GW (G₀W₀@HSE06) run on Mg2Zn6SeSTe6 [Cm, #8], on the lattice of Cd2Zn6SeSTe6 finished: calculated electronic band gap = 2.59 eV
r2SCAN run on SnZn4S3Se2 [Imm2, #44] finished: formation energy from the elements = -0.73 eV atom⁻¹
HSE06 run on Y5ScGa2O2 [Amm2], +4.5% shear strain between [010] and [100] finished: density of states N(E) averaged over approximately EF ± 0.2 eV = 0.535 states/eV per atom
GW (G₀W₀@HSE06) run on Ba4YSbO8 [Cmmm] finished: calculated electronic band gap = 5.07 eV
r2SCAN run on CsLiZnF6 [P-31c, #163] finished: V/N = 16.3 Å³ per atom
MACE-MPA-0 (machine-learned potential) run on V2Al5Fe [Cmmm, #65] finished: lowest zone-centre optic mode frequency (negative when imaginary) = 73.12 1/cm
MACE-MPA-0 (machine-learned potential) run on Ba4YSbS8 [Cmmm] (remark: without LO-TO splitting) finished: ω_max(Γ) = 386 1/cm
BLYP run on Ag2HgGeSe4 [Pmn21] finished: calculated electronic band gap = 0.00 eV
r2SCAN run on Pb4CdS2Te3 [Cm, #8] finished: V/N = 30.8 Å³ per atom
PBEsol run on VIr4Ge3 [I4/mmm, #139] finished: density of states N(E) averaged over approximately EF ± 0.2 eV = 0.534 states/eV per atom, spin polarization near EF = 30.64 %, maximum atom-resolved spin moment = 1.270 μB, magnetocrystalline anisotropy energy (MAE, easy axis positive) = 0.063 meV atom⁻¹, Ku = 0.719 MJ/m³, mL (most magnetic element) = 0.028 μB
r²SCAN+rVV10 run on FeNiCl6 [P-31m] finished: total magnetic moment per atom = 0.75 Bohr magnetons per atom
MACE-MPA-0 (machine-learned potential) run on Fe2PtCoNi4 [P4/mmm, #123] finished: c44 = 132.3 GPa, polycrystalline Poisson's ratio ν (Hill average) = 0.292, polycrystalline P-wave velocity = 5.825 km/s, vt (polycrystal) = 3.157 km/s, ΘD (elastic) = 459.4 K
r²SCAN+rVV10 run on BN [P-6m2], +3% uniaxial strain along [1-100] finished: V/N = 9.0 Å³ per atom [expt.: unstrained BN (F-43m): volume = 5.91 Å³/atom (diffraction)]
r2SCAN run on Be2Zn2STe3 [Pmm2], at 1 GPa finished: direction-averaged hole mass mh (harmonic mean) = 0.317 m₀, median energy of optical transitions = 5.564 eV
MACE-MPA-0 (machine-learned potential) run on Sc4InGaN2 [P-6m2, #187] finished: formation energy from the elements = -1.21 eV atom⁻¹
PBEsol run on Ni7Ga [I4/mmm, #139] finished: formation energy from the elements = -0.15 eV atom⁻¹